[r²SCAN+rVV10] Ta3Bi [P4/nmm, #129]: atomic volume = 21.2 A^3/atom
[DFT-HSE06] CuInTe2 (copper indium telluride) [I-42d, #122]: atomic volume = 30.6 A^3/atom; vs expt.: volume = 29.33 Å³/atom (diffraction)
[DFT-r2SCAN] Zn2Be11S12 [C2/c, #15]: atomic volume = 15.1 A^3/atom
[DFT-r2SCAN] MgCdInAsSe2 [P63mc]: atomic volume = 27.9 A^3/atom